(1 1 0) AlB2Re2 surface (#65), thickness t = 8.8 Å by r2SCAN meta-GGA → calculated band gap 0.0 eV
(10-10) CdNiSn2 surface (#164), thickness t = 3.7 Å by vdW-DF2 → calculated band gap 0.0 eV
InGa3AlP4As (Cm) by B3LYP → calculated band gap 2.6 eV
(1 1 0) LaOS surface (#64), thickness t = 10.9 Å by DFT (PBE) → calculated band gap 1.8 eV; vs expt.: bulk LaOS (Cmce): band gap 2.56 eV (powder, diffuse reflectance)